We ran DD-RSH-CAM with spin-orbit coupling on trigonal yttrium oxide fluoride and found that its theoretical bandgap energy is 8.53 eV. Experimentally, YOF (R-3m) has a band gap of 7.2 eV (powder).
When Cu$_{2}$BeGeTe$_{4}$ (No. 82) is calculated with DFT-r2SCAN, the a-axis lattice thermal conductivity at 300 K (r2SCAN, phonon BTE) is 11.91 W/(m K), the BTE-calculated b-direction phonon thermal conductivity κ$_{ph}$ at 300 K in r2SCAN is 11.91 W/(m K), the lattice thermal conductivity along the c axis at 300 K (BTE, r2SCAN) is 10.84 W/(m K), the MFP below which phonons contribute 50% of κ$_{lat}$ at 300 K (r²SCAN, BTE) is 158.9 nm, the isotopically pure average lattice thermal conductivity at 300 K (r2SCAN, BTE) is 11.88 W/(m K) and the r2SCAN BTE 4ph share of heat-carrying phonon scattering at T = 300 K is 13.1 %.